Calculated properties

When a neutral O vacancy (V<sub>O</sub>) (site 1 of 2) in TaO<sub>2</sub>F (tantalum dioxide fluoride) [Imma, no. 74] (32-site supercell) is calculated with r2SCAN (remark: doubtful: the moment doesn't fit the electron count, so bands are partly filled on this k-mesh), the total spin magnetic moment of the cell is 1.113 Bohr magnetons and the largest atomic spin magnetic moment is 0.080 Bohr magnetons.
When a (101)-oriented NaAlPo<sub>2</sub> surface [I4/mcm, no. 140] (8.0 Å slab) is calculated with mBEEF, the theoretical min. direct gap is 1.603 eV.
When Mg<sub>3</sub>Y<sub>3</sub>Rh<sub>2</sub>Zn [P-62m, no. 189] is calculated with SOGGA (remark: doubtful: it includes the strain energy of another functional's geometry), the formation energy from the elements is -0.4 eV per atom.
We ran SCAN on SrRuO<sub>3</sub> (monostrontium ruthenate) [Imma, no. 74] and found that its near-Fermi-level density of states (DOS, window half-width ≈ 0.4 eV) is 0.835 states/eV per atom and its largest atomic spin magnetic moment is 0.000 Bohr magnetons. When SrRuO3 (Pnma) is measured, the ordered moment is 1.4 μB (for Ru, at a low temperature, by neutron diffraction, on a powder).
When Ba at the Sr position (Ba<sub>Sr</sub>) in SrLaCu<sub>2</sub>As<sub>2</sub> [P-3m1, no. 164] (on 1 of 4 sublattice sites) is calculated with r²SCAN+SOC, the near-Fermi-level density of states (DOS, window half-width ≈ 0.4 eV) is 0.340 states/eV per atom.
We ran r2SCAN on CaGe2O5 [P-1] and found that its threshold energy for strong absorption (10 per micrometer) is 5.035 eV, its R(589 nm) is 9.763 %, its refractive index at 589 nm is 1.909, its extinction coefficient at 589 nm is 0.000, its refractive index at 193 nm is 2.176 and its extinction coefficient at 193 nm is 0.377.
When a neutral Nb vacancy (V<sub>Nb</sub>) (16-fold site) in Ta<sub>2</sub>Nb<sub>4</sub>Si<sub>5</sub> [C2/c, no. 15] (44-site supercell) is calculated with r2SCAN, the near-Fermi-level density of states (DOS, window half-width ≈ 0.4 eV) is 0.445 states/eV per atom.
We ran HSE06 on Cd at the Mg position (Cd<sub>Mg</sub>) (site 7 of 7) in Mg<sub>14</sub>ZrAl [Amm2, no. 38] (7.14% Cd doping) and found that its near-Fermi-level density of states (DOS, window half-width ≈ 0.4 eV) is 0.388 states/eV per atom.
We ran r²SCAN+D3(BJ)+SOC on a (110)-oriented MgY<sub>2</sub>Te<sub>4</sub> surface [C2/m, no. 12] (12.2 Å slab) and found that its EA is 3.8 eV.
We ran r²SCAN+D3(BJ)-ATM on TiNb<sub>2</sub>Mo<sub>3</sub> [Cmm2, no. 35] and found that its V/N is 16 A^3/atom.
When a (101)-oriented YB<sub>2</sub>C<sub>2</sub> surface [I4/mcm, no. 140] (10.6 Å slab) is calculated with WC (remark: doubtful: it includes the strain energy of another functional's geometry), the γ<sub>surf</sub> is 2.0 J m-2.
When neutral antisite Ir on the Sc sublattice (Ir<sub>Sc</sub>) in Sc<sub>2</sub>HfIr<sub>9</sub> [P4/mmm, no. 123] (pure-element reservoirs, 24-atom supercell) is calculated with MACE-MPA-0 (machine-learned potential), the defect formation enthalpy ΔH<sub>f</sub> is 2.5 eV.
When the (110) surface of YSc4 [I4/m] (10.4 Å film) is calculated with HSE06, the work function is 3.1 eV.
When Ta<sub>4</sub>C<sub>2</sub>SbAs [P-6m2, no. 187] is calculated with HSE06, the near-Fermi-level density of states (DOS, window half-width ≈ 0.4 eV) is 0.307 states/eV per atom.
We ran r2SCAN on ScNbSi [P4/nmm, no. 129] and found that its formation energy from the elements is -0.7 eV per atom.
We ran LDA on the (110) surface of MgRhNiIn [F-43m] (4.4 Å film) (remark: doubtful: it includes the strain energy of another functional's geometry) and found that its γ<sub>surf</sub> is 1.5 J m-2.
We ran PBEsol on SrEuAu2Zn4Ge2 [Amm2] and found that its theoretical band gap is 0.0 eV.
We ran r2SCAN on a (10-10)-oriented ZrNb<sub>2</sub>CN<sub>2</sub> surface [P-3m1, no. 164] (5.5 Å slab) and found that its near-Fermi-level density of states (DOS, window half-width ≈ 0.2 eV) is 0.469 states/eV per atom.
When N at the S position (N<sub>S</sub>) in LaAuS<sub>2</sub> [Pnnm, no. 58] (on 1 of 16 sublattice sites) is calculated with HSE06, the theoretical largest spacing between adjacent energy levels near the Fermi level is 2.341 eV and the theoretical E<sub>LUMO</sub> − E<sub>HOMO</sub> is 0.000 eV.
We ran PBEsol on the (11-20) surface of BaLaAu2Sn2 [P-3m1] (4.8 Å film) and found that its near-Fermi-level density of states (DOS, window half-width ≈ 0.2 eV) is 0.808 states/eV per atom.
When Zr at the Hf position (Zr<sub>Hf</sub>) in HfNi<sub>2</sub>Si<sub>2</sub> [P4/nmm, no. 129] (on 1 of 8 sublattice sites) is calculated with PET-OMat-S (machine-learned potential), the energy of substitution is -0.3 eV.
We ran SevenNet-0+D3(BJ) (machine-learned potential) on As substituting for Sb (site 3 of 4) in In5Al2Sb7 [Imm2] (1 in 14) and found that its energy of substitution is -0.3 eV.
When La<sub>2</sub>Pd<sub>3</sub>CuAl<sub>4</sub> [P-4m2, no. 115] is calculated with r2SCAN, the near-Fermi-level density of states (DOS, window half-width ≈ 0.4 eV) is 0.675 states/eV per atom.
We ran HSE06 on In at the Al position (In<sub>Al</sub>) (site 1 of 2) in IrAl<sub>3</sub> [Pnma, no. 62] (on 1 of 24 sublattice sites) and found that its near-Fermi-level density of states (DOS, window half-width ≈ 0.4 eV) is 0.200 states/eV per atom.